DFT results

DFT-r2SCAN gives Au5Ga(10-12) [P6_3/mcm] a work function of 4.89 eV.

DFT-r2SCAN gives Si(HPO3)2 [P-3] an electronic permittivity by r2SCAN of 2.68.

In experiments on LaZn (Pm-3m), the formation enthalpy is -59.99 kJ/mol (powder, 298 K, solution calorimetry in liquid tin). DFT-r2SCAN predicts that CsCl-type LaZn [Pm-3m] has a formation energy of -0.33 eV/atom.

Our DFT code (PBEsol) gives HfO2: polar orthorhombic HfO2 with 2 Si and 2 H added, and 2 Hf removed, structure 80146b an energy from the start of -2.39 eV.

DFT-r2SCAN predicts that Fe2PdCuSb2 [Pmma] has a density of 8.80 g/cm³, an energy above competing phases of 116 meV/atom, a cohesive energy of 3.79 eV/atom and a states at Fermi level of 0.44 per eV per atom.

DFT-r2SCAN predicts that YNi4Cu [P-6m2] has a theoretical band gap of 0.00 eV.

Our DFT code (PBEsol) gives MoS2: monolayer MoS2 with 1 Ni and 3 O added, structure 9720d1 an energy from the start of 1.36 eV.

r2SCAN+D4 gives ThRhSb [F-43m] a volume of 24.9 Å³/atom.

DFT-r2SCAN predicts that Pd8P [P4/nmm] has a formation energy of -0.24 eV/atom.

r2SCAN+rVV10 gives the (011) surface of Hf2N2S [Immm] an ionization potential of 5.82 eV.

r2SCAN+rVV10 predicts that Na3BS3 [C2/c] has a magnetic moment of 0.00 μB/atom.

Our DFT code (r2SCAN) gives a solid solution of 35 mol% AlAs in GaAs, Zn-doped at a level of 10^16.4 cm⁻³, grown under hydrogen (10^−1 bar, 675 °C, anion share 1) and thermally annealed at 400 °C a log10 of the holes per cm³ of 16.35, an acceptor level of 0.0438 eV and a supersaturation of -1.03 eV.

DFT-r2SCAN predicts that LiBe3AlO5 [P3m1] has a formation energy of -2.95 eV/atom.

PET-MAD, on a structure that it relaxed and DFT didn't gives Mo5As4(110) [I4/m] an adsorption energy of C by a learned potential, which relaxed the structure of 1.82 eV, an adsorption energy of O by a learned potential, which relaxed the structure of -0.32 eV and an adsorption energy of C less that of O by a learned potential, which relaxed the structure of 2.14 eV.

DFT-r2SCAN predicts that MgPtGe [Pnma] has a formation energy of -0.64 eV/atom.

DFT-HSE06 predicts that Tl2ZrF6 [P-3m1] has a theoretical least direct gap of 6.29 eV.

DFT-r2SCAN predicts that Hf3Mo2C4 [P-3m1] has a theoretical band gap of 0.00 eV.

VASP (PBEsol, Makov-Payne) predicts that threefold-coordinated oxygen vacancy in ZrO2 at Δμ(O) = −4 eV has a relaxation energy of the first electron of 0.931 eV, an optical depth of the first electron of 1.99 eV, a correlation energy U of 0.455 eV and a binding energy of 0.000 eV.

DFT-HSE06 gives Cs3SbTe4 [P1] a theoretical band gap of 1.78 eV.

DFT-r2SCAN gives Ni21Sn2P6 [Fm-3m] a magnetic moment of 0.00 μB/atom.

r2SCAN+rVV10 predicts that MoGeB(010) [Cmcm] has a work function of 4.95 eV.

DFT-r2SCAN predicts that Ni2RhCu3Be4 [P4/mmm] has a density of 7.53 g/cm³, an energy above competing phases of 43 meV/atom, a cohesive energy of 4.49 eV/atom and a states at Fermi level of 0.33 per eV per atom.

r2SCAN+rVV10 gives Ta2Sb [P4/nmm] a magnetic moment of 0.00 μB/atom.

DFT-HSE06 predicts that Zn2SiSe4 [I-4] has a theoretical band gap of 2.82 eV.

r2SCAN+rVV10 predicts that Hf8Hg5C7 [R-3m] has a magnetic moment of 0.00 μB/atom.

Our DFT code (PBE) predicts that a layer of AlGaAs2 on +0%-strained Ga4As3Sb, starting with the cation plane (remark: positive if it keeps its carrier in the second material) has a valence band offset of 0.386 eV and a conduction band offset of 0.499 eV.

DFT-r2SCAN gives Si: silicon with 1 Al added and 3 Si removed, in charge state +1, structure 67ad53 an energy from the start of -0.51 eV.

r2SCAN+rVV10 gives CdSb2Te4 [R-3m] a magnetic moment of 0.00 μB/atom.

VASP (PBEsol) predicts that Ru Σ7(21-30) with two B has a boundary energy of -0.608 J/m², a work of separation of 5.95 J/m² and an embrittling potency of -0.194 eV per solute.

DFT-r2SCAN gives SrBeSi [Imma] a formation energy of -0.16 eV/atom.

DFT-r2SCAN gives HgZr2TiS6 [P-3m1] a formation energy of -1.50 eV/atom.

r2SCAN+rVV10 predicts that Na7Dy3Cl16 [P-1] (remark: 4f moments left out) has a magnetic moment of 0.00 μB/atom.